Benchmark for Fe2CuGe2 (Pmma)

### Volume
| source | value | notes |
|---|---|---|
| measured | 13.39 Å³/atom | diffraction |
| PBE | 13.38 Å³/atom | calculated |
| r²SCAN | 13.51 Å³/atom | calculated |

### Band gap
| source | value | notes |
|---|---|---|
| measured | 0 eV | a metal, no gap |
| PBE | 0.00 eV | calculated |
| r²SCAN | 0.00 eV | calculated |

### Debye temperature
| source | value | notes |
|---|---|---|
| measured | 385 K | orthorhombic Pmma, ceramic, calorimetric, low-temperature specific heat |
| r²SCAN | 419 K | calculated |